MoLi₃O₃F₃ (R3), -1% biaxial strain in the (0001) plane / HSE06 / calculated direct band gap 5.766 eV
CuLaS₂ (P3m1) / HSE06 / calculated direct band gap 2.914 eV
Al₃GaP₂As₂ (Amm2), at 2 GPa / r2SCAN / calculated direct band gap 1.774 eV
HgTl₂SiSe₄ (I-42m), at 0.5 GPa / HSE06 / calculated direct band gap 1.416 eV
Rb₂Se (Fdd2), on the lattice of Cs2Se / HSE06 / calculated direct band gap 2.278 eV
Te₄Sb₃AsI₄ (Cm) / DSH / calculated direct band gap 1.273 eV
cinnabar-type CdTe, +0.5% uniaxial strain along [1-100] / PBEsol (remark: doubtful: the gap is so narrow that the bands may be crossed or inverted) / calculated direct band gap 0.127 eV; vs measured: unstrained CdTe (F-43m): band gap 1.56 eV (0 K)
SnSi₅ (I-4m2), at 3 GPa / HSE06 / calculated direct band gap 0.893 eV
ZrHfO₄ (Cmmm), +0.5% biaxial strain in the (100) plane / PBE0 / calculated direct band gap 6.012 eV
Ga₂MgSiN₄ (I-42m) / GW (G0W0 from r2SCAN) / calculated direct band gap 4.729 eV
Zn5S2SeTe2 (Cm), +1% biaxial strain in the (001) plane / GW (G0W0 from r2SCAN) / calculated direct band gap 2.260 eV
LiScNiGe (F-43m), on the lattice of LiScNiSi / mBEEF / calculated direct band gap 1.109 eV
Zr3SnO8 (P-43m) / HSE12s+SOC / calculated direct band gap 6.223 eV
SnMgLi₂Se₄ (P2/m) / HSE06 / calculated direct band gap 0.937 eV; vs measured: SnMgLi2Se4 (orthorhombic diamond-like, Pmn21): band gap 2.62 eV (powder, 300 K, UV-vis-NIR diffuse reflectance)
Zn₂Cd₃MgSe₆ (P3m1), +1.6% biaxial strain in the (11-20) plane / DD-r2SCANH / calculated direct band gap 2.129 eV
Y3LuO6 (P3m1) / DD-RSH-CAM / calculated direct band gap 7.198 eV